GdLuSiO₅ [P2₁/c, No. 14] by a calculation of Ce³⁺'s light (r2SCAN+U ΔSCF and a learned potential's force constants) => width per band of the emission doublet of trivalent cerium at 300 K 370 meV
LaYB₂O₆ [P-1, No. 2], site: La1 by a calculation of Ce³⁺'s light (PBEsol ΔSCF and a learned potential's force constants) => width per band of the emission doublet of trivalent cerium at 300 K 170 meV
Ca₂Gd₄Al₇Si₃O₂₃N [C2, No. 5], site: Gd4 by a calculation of Ce³⁺'s light (PBEsol ΔSCF and a learned potential's force constants) => width per band of the emission doublet of trivalent cerium at 300 K 240 meV
CaGd2Al4SiO12 [I41/acd] by a calculation of Ce³⁺'s light (PBEsol ΔSCF and a learned potential's force constants) => width per band of the emission doublet of trivalent cerium at 300 K 231 meV
Sr₃(BO₃)₂ [R-3c, No. 167] by a calculation of Ce³⁺'s light (r2SCAN+U ΔSCF and a learned potential's force constants) => width per band of the emission doublet of trivalent cerium at 300 K 256 meV
Gd₃Al₄SiO₁₁N [F222, No. 22], site: Gd4 by a calculation of Ce³⁺'s light (PBEsol ΔSCF and a learned potential's force constants) => width per band of the emission doublet of trivalent cerium at 300 K 278 meV